DFT-PBEsol gives beta-moly disilicide (P6$_{2}$22) (+2.4% (0001) biaxial strain) (remark: without LO-TO splitting) a top zone-centre optical mode of 418 cm^-1. When unstrained MoSi2 (I4/mmm) is measured, the highest zone-centre phonon is 440 cm⁻¹ (Raman scattering).

SevenNet-l3i5 (machine-learned potential) gives WTiGe$_{2}$Si$_{2}$ (C2) a bulk modulus B of 170 GPa.

DFT-PBE gives Y2ScInN4 (Pmmm) (remark: doubtful) an ε$_{s}$ of 256.6.

rigid-ion Morse (force field) gives Sn$_{2}$GeSiO$_{8}$ (I-4) a lowest zone-centre optic mode frequency (negative when imaginary) of 44.79 cm^-1.

DFT-r2SCAN gives Ti4GaAl3 (Cmmm) an average volume per atom of 15.9 Å^3/atom.

DFT-PBE gives CoDySi (Pnma) a D(E) averaged from about 0.4 eV below to about 0.4 eV above E$_{F}$ of 1.808 states/eV per atom, a spin polarisation of the electronic states near the Fermi level of -65.47 % and a max. atomic spin moment m$_{s}$ of 4.774 μB.

AM05+U gives NbWO$_{4}$ (Cmmm) (at p = 10 GPa) a D(E) averaged from about 0.2 eV below to about 0.2 eV above E$_{F}$ of 0.472 states/eV per atom.

DFT-PBE gives NiSi2 (Fm-3m) a heat of formation of -0.35 eV atom⁻¹. When NiSi2 (Fm-3m) is measured, the formation enthalpy is -92.9 kJ/mol (298 K).

GFN1-xTB (tight binding) predicts that hexagonal close-packed elemental tin (at p = 4.5 GPa) has an average volume per atom of 19.6 Å^3/atom. Measurements on Sn (I41/amd) at ambient pressure find a volume of 27.05 Å³/atom (diffraction).

LAK predicts that MoW$_{3}$S$_{2}$Te$_{6}$ (Pm) (-3.6% axial strain in the [100] direction) has a D(E) averaged from about 0.4 eV below to about 0.4 eV above E$_{F}$ of 0.181 states/eV per atom.

MACE-MPA-0 (machine-learned potential) predicts that Ti$_{2}$YKO$_{6}$ (P4/mmm) (at p = 6 GPa) has an average volume per atom of 11.5 Å^3/atom.

SevenNet-l3i5 (machine-learned potential) predicts that La$_{2}$CF (R-3m) has an average volume per atom of 20.3 Å^3/atom.

DFT-r2SCAN predicts that MnK$_{2}$RbO$_{3}$ (C2/m) has a net magnetization of 0.00 μ_B/atom.

PBE+D3(BJ) gives Ga2TeSe (P-6m2) (at 2 GPa) a cell parameter a of 3.881 Å, a c of 15.80 Å, a mass density of 5.575 g cm⁻³, a ⟨d$_{NN}$⟩ of 2.493 Å, a minimum first-shell distance around Ga of 2.414 Å and a largest Ga–ligand distance in the first coordination shell of 2.619 Å.

PET-OMAD-S (machine-learned potential) predicts that Al$_{2}$In$_{2}$PSb$_{3}$ (R3m) has an average volume per atom of 29.3 Å^3/atom.

DFT-r2SCAN gives YLa$_{3}$O$_{6}$ (Pm) (-0.5% (001) biaxial strain) an average volume per atom of 15.6 Å^3/atom.

DFT-PBEsol predicts that rock-salt aluminum monophosphide (Fm-3m) has an average volume per atom of 16.0 Å^3/atom.

DFT (LDA) predicts that Mo$_{3}$WSe$_{3}$Te$_{5}$ (P3m1) (strained +1.12% in shear between [1-100] and [0001]) (remark: doubtful) has a directionally averaged hole effective mass (harmonic mean) of 2.370 m_0.

PET-OMat-S (machine-learned potential) predicts that NiCoRu$_{2}$ (P-6m2) has a c$_{44}$ of 101.6 GPa, a Poisson's ratio from the Hill-averaged bulk and shear moduli of 0.288, an isotropic aggregate V$_{P}$ of 5.999 km/s, a polycrystalline transverse sound velocity of 3.272 km/s and a Debye temperature Θ$_{D}$ from the average sound velocity of 469.8 K.

DFT (LDA) gives AgPt$_{3}$ (Pm-3m) a mean Fermi speed of 4.422 10⁵ m/s.

DFT-PBEsol gives HgCdSeTe (R3m) (remark: without LO-TO splitting) a top zone-centre optical mode of 160 cm^-1.

DFT-PBE gives Ga$_{2}$AlScO$_{6}$ (Cm) an electron effective mass m* of 0.35 m_0.

DFT-PBEsol predicts that Pt$_{2}$MoSi$_{3}$ (Pmc2$_{1}$) (-1% (001) biaxial strain) has a largest Mo–ligand distance in the first coordination shell of 2.927 Å and a strain component in the direction normal to (001) of 0.697 %.

PBE+D3(BJ) gives ZrPtS4 (P3m1) a computed smallest valence-to-conduction band gap at the same k-point of 1.157 eV.